HSE06+D3(BJ) predicts that C6H8N2O2S (P2_1/c) has a calculated smallest direct gap of 4.095 eV.
r2SCAN gives Zr4HfTaMo2C8 (C2/m) ((001) biaxial strain, ε = -1%) a volume of 11.8 Å³/atom.
LDA gives Si2H2Cl4 (P21/c) (on the lattice of Ge2H2Cl4) (remark: doubtful) a mean electron effective mass of 1.27 m_e.
LDA predicts that U2Ir2Sn (P4/mbm) (remark: doubtful: it includes the strain energy of another functional's geometry) has a formation energy of -0.38 eV/atom.
rev-vdW-DF2 gives TiFeSe2F2 (Pm) a density of 4.835 g/cm³, a mean distance to the nearest neighbour of 2.196 Å, a lattice constant a of 5.146 Å, a lattice constant b of 3.392 Å, a lattice constant c of 6.167 Å and a β of the conventional cell of 107.1 °.
r2SCAN gives Ti2MoSiGe5 (C2) a volume of 15.2 Å³/atom.
SevenNet-0 (machine-learned potential) predicts that rutile TaO2 has a volume of 12.0 Å³/atom. Experimentally, TaO2 (I41/a) has a volume of 11.31 Å³/atom (diffraction).
PBEsol predicts that Rb (I4/mmm) has a density of states within about 0.2 eV of the Fermi level of 0.890 states/eV per atom, a mean Fermi velocity of 7.334 10⁵ m/s, a shear modulus (Hill average) of 0.96 GPa, a Young's modulus (Hill average) of 2.61 GPa, an energy relative to the bcc structure of -0.22 meV/atom and a Poisson's ratio (Hill average) of 0.355. When Rb (bcc, Im-3m) is measured, the shear modulus is 0.91 GPa, the Young's modulus is 2.35 GPa (300 K, annealed) and the Poisson's ratio is 0.3 (298 K).
PET-OMat-S (machine-learned potential) predicts that Fe3Au5 (Cmmm) has a lowest optical phonon at the zone centre (negative if imaginary) of 45.21 cm⁻¹.
r2SCAN predicts that TiAg6Al5 (Cmmm) ((001) biaxial strain, ε = +0.5%) has a volume of 16.5 Å³/atom.
PET-MAD-S 1.6 (machine-learned potential) gives Ti5Pt (Cmmm) a shear modulus (Hill average) of 37.97 GPa, a Young's modulus (Hill average) of 103.2 GPa, a Poisson's ratio (Hill average) of 0.359, a longitudinal speed of sound in a polycrystal of 4.878 km/s, a transverse speed of sound in a polycrystal of 2.288 km/s and an elastic Debye temperature of 300.7 K.
r2SCANh gives MnGeBr4 (C2/m) (in the MnGeCl4 lattice) a calculated band gap of 3.00 eV.
PET-OMat-S (machine-learned potential) predicts that CaLaMn4Ge4 (P4/mmm) has a lowest optical phonon at the zone centre (negative if imaginary) of 84.36 cm⁻¹.
PBEsol gives YTaO4 (Cmc2_1) (uniaxial [001] strain of +3%, laterally clamped) (remark: doubtful) a hole mass (harmonic mean over directions) of 2.984 m_e.
SevenNet-0 (machine-learned potential) gives CdPbCu4O6 (Pmm2) a volume of 13.5 Å³/atom.
r2SCAN gives SrAsP2 (P-1) a formation energy of -0.74 eV/atom.
r2SCAN predicts that AlIn (Pmmn) has a calculated band gap of 0.00 eV.
LDA predicts that Rh8Cu (I4/mmm) (at 16 GPa) has a density of states within about 0.2 eV of the Fermi level of 1.560 states/eV per atom.
PET-OMat-S (machine-learned potential) gives FeSc2Si2 (P4/mbm) (remark: without LO-TO splitting) a highest zone-center phonon frequency of 409 cm-1.
HSE06 predicts that KAuS2 (Cmcm) (on the lattice of RbAuS2) has a calculated smallest direct gap of 2.369 eV and a hole mass (harmonic mean over directions) of 1.197 m_e.
optPBE-vdW gives BaInP (P63/mmc) a calculated band gap of 0.00 eV.
LDA gives TiPtO4 (Imm2) (remark: doubtful: it includes the strain energy of another functional's geometry) a formation energy of -2.21 eV/atom.
LDA gives MnPdNi4 (F-43m) (spins up-up-down-down) a density of states within about 0.4 eV of the Fermi level of 1.344 states/eV per atom, a largest spin moment on one atom of 3.446 μB and an energy relative to the parallel start of 8.469 meV per Mn atom.
TM gives ZrSeTe (P6_3mc) a density of states within about 0.2 eV of the Fermi level of 0.216 states/eV per atom.